First-principles data

monoclinic KHTeO3 in P21, No. 4 | r2SCAN | volume 16.7 Å³ per atom
tetragonal Lu(BF4)F2 in I-4, No. 82 | r2SCAN | volume 12.9 Å³ per atom
orthorhombic chlorate of potash in Pnma, No. 62 | r2SCAN | volume 17.0 Å³ per atom [experiment: volume 17.35 Å³/atom (296 K, diffraction)]
tetragonal CsLiS in P4/nmm, No. 129 | r2SCAN+rVV10 | volume 25.4 Å³ per atom
Be4Al3B4 in I4/mmm | r2SCAN | volume 8.8 Å³ per atom
trigonal potassium fluorogermanate | r2SCAN | volume 14.0 Å³ per atom [experiment: volume 14.13 Å³/atom (diffraction)]
tetragonal CsZn4SnAs2 in P4/mmm, No. 123 | r2SCAN | volume 24.1 Å³ per atom
rhombohedral SnSb2As2 in R-3m, No. 166 | rev-vdW-DF2 | volume 25.4 Å³ per atom
CuHf2Se4Br in P-3m1 | HSE06+D3 | volume 23.2 Å³ per atom
InOBr in Pmmn | r2SCAN+rVV10 | volume 21.2 Å³ per atom
monoclinic GaAlI2Cl2 in C2, No. 5 | r2SCAN+D4 | volume 34.0 Å³ per atom
tetragonal ScFe2Ir5 in I4/mmm, No. 139 | r2SCAN | volume 14.2 Å³ per atom